N12 run on SnC in P6₃/mmc finished: calculated bandgap = 0.24 eV
WC run on TiPtSn in P6₃/mmc, on the lattice of TiPtAl finished: calculated bandgap = 0.00 eV
DFT-HSE06 run on SnPb₄S₂Te₃ in I4mm, -1.6% biaxial strain in the (001) plane finished: calculated bandgap = 0.20 eV
DFT-HSE06 run on triple perovskite Ba₃NiNb₂O₉, -2.25% uniaxial strain along [11-20] finished: calculated bandgap = 4.19 eV
DFT-HSE06 run on Y₅ScGa₂O₂ in Amm2 finished: calculated bandgap = 0.00 eV
M06-SX run on MgHg₅Te₆ in P3m1, +1.5% uniaxial strain along [11-20] finished: calculated bandgap = 0.36 eV
DFT-HSE06 run on rhombohedral Al₄C₃ finished: calculated bandgap = 2.18 eV [experiment: band gap = 2.3 eV (single crystal, optical absorption)]
HSE06+D3(BJ) run on C₅H₅BrNO₄Re in P1̄ finished: calculated bandgap = 4.13 eV
HSEsol run on BaMg₄GeSi₂ in P4/mmm finished: calculated bandgap = 0.00 eV
r2SCAN+rVV10 run on TaV₂C₂ in Immm, on the lattice of ZrV2C2 finished: calculated bandgap = 0.00 eV
DFT-HSE06 run on RbAu₂PSe₄ in I222 (remark: doubtful: two programs disagree under PBEsol) finished: calculated bandgap = 2.24 eV
DFT (LDA) run on CrWN₂ in R3m, spins parallel finished: calculated bandgap = 0.00 eV
B3LYP run on Pb3Hg5S7Se in P3m1 (remark: doubtful) finished: calculated bandgap = 0.93 eV
PBEsol+SOC run on ScInSe2 in R-3m finished: calculated bandgap = 0.00 eV
DFT-r2SCAN run on Mn23Si6 in Fm-3m, at 1.5 GPa (remark: doubtful) finished: calculated bandgap = 0.00 eV
TASK run on stannite-type Cu₂HgSiTe₄, +1% uniaxial strain along [100] finished: calculated bandgap = 0.54 eV
DFT-r2SCAN run on In₂BSbAs₂ in Imm2, -1% uniaxial strain along [100] finished: calculated bandgap = 0.00 eV
DFT-HSE06 run on Cd₆MgZnS₆Se₂ in Fmm2, +1.2% biaxial strain in the (010) plane finished: calculated bandgap = 2.03 eV
TASK run on Al₅P₂AsSb₂ in Imm2, at 6 GPa finished: calculated bandgap = 1.54 eV
PBE0-1/3 run on SrPtBr6 in R-3 finished: calculated bandgap = 3.83 eV
AM05 run on MgSO in Imm2 finished: calculated bandgap = 0.59 eV
BLYP run on MnCo2Ge in Fm-3m, +1.6% biaxial strain in the (001) plane, other dimensions held finished: calculated bandgap = 0.00 eV [experiment: unstrained MnCo2Ge (L21 Heusler, Fm-3m): band gap = 0 eV (metallic, no gap)]
HSE03 run on HfSeTe in P2₁/m finished: calculated bandgap = 0.15 eV
DFT-r2SCAN run on Hf6PtAl2 in P-62m, +1.6% uniaxial strain along [1-100] finished: calculated bandgap = 0.00 eV